Calculated properties

KBiO2 (space group R-3m) (on the lattice of RbBiO2) was studied in GGA-PBEsol, where its mean electron mass equals 0.34 electron masses.
CdCu3O4 (space group Pm, no. 6) (+1.2% (001) biaxial strain) was studied in r²SCAN, where its density of states at the Fermi level equals 0.571 states/eV per atom.
Within GGA-PBEsol, TiScO3 (space group R3c, no. 161) is found to have an energy of formation of -3.28 eV per atom.
Within GGA-PBEsol, CdAlS2F (space group P4/mmm) (on the lattice of PbAlS2F) is found to have a density of states within about 0.2 eV of the Fermi level of 0.178 states/eV per atom, a shear modulus (Hill average) of 36.55 GPa, a Young's modulus (Hill average) of 93.82 GPa, an elastic constant C11 of 126.1 GPa, an elastic constant C12 of 74.08 GPa and an elastic constant C13 of 20.54 GPa.
Within GGA-PBEsol, Cu2Cd3P10 (space group R3m, no. 160) (under uniaxial strain of -0.5% in the [1-100] direction) (remark: doubtful) is found to have a mean electron mass of 0.23 electron masses.
Within GGA-PBE, LiCrRu2 (space group Fm-3m) (-1% biaxial strain in the (001) plane) is found to have a volume of 12.2 Å³ per atom.
HfTaO4 (space group I41/a) was studied in TPSS (remark: doubtful: it includes the strain energy of another functional's geometry), where its energy relative to the R-3m structure equals 2.07 meV/atom.
CaCd2ZnO4 (space group P1, no. 1) was studied in MACE-MPA-0 (machine-learned potential), where its volume equals 15.9 Å³ per atom.
Sc2S3 (space group C2/m, no. 12) (under uniaxial strain of +0.5% in the [010] direction) was studied in GGA-PBE, where its lattice constant a equals 6.403 Å, its lattice constant b equals 11.14 Å, its lattice constant c equals 6.381 Å, its density equals 2.882 g/cm³, its mean distance to the nearest neighbour equals 2.562 Å and its shortest distance from S to its first shell of neighbours equals 2.557 Å. In experiments on unstrained Sc2S3 (Fddd), the density is 2.91 g/cm³.
B2 ThAs was studied in r²SCAN, where its density equals 10.48 g/cm³, its mean distance to the nearest neighbour equals 3.161 Å, its lattice constant a equals 3.650 Å and its mean distance from the As site to its 8 nearest neighbours equals 3.161 Å.
Within GGA-PBE, HfSi2N4 (space group P21/m, no. 11) (remark: doubtful: it includes the strain energy of another functional's geometry) is found to have an energy of formation of -1.04 eV per atom.
Within GGA-PBEsol, cubic BaTiO3 is found to have a volume of 12.5 Å³ per atom. Experimentally, BaTiO3 (Pm-3m) has a volume of 12.89 Å³/atom (diffraction).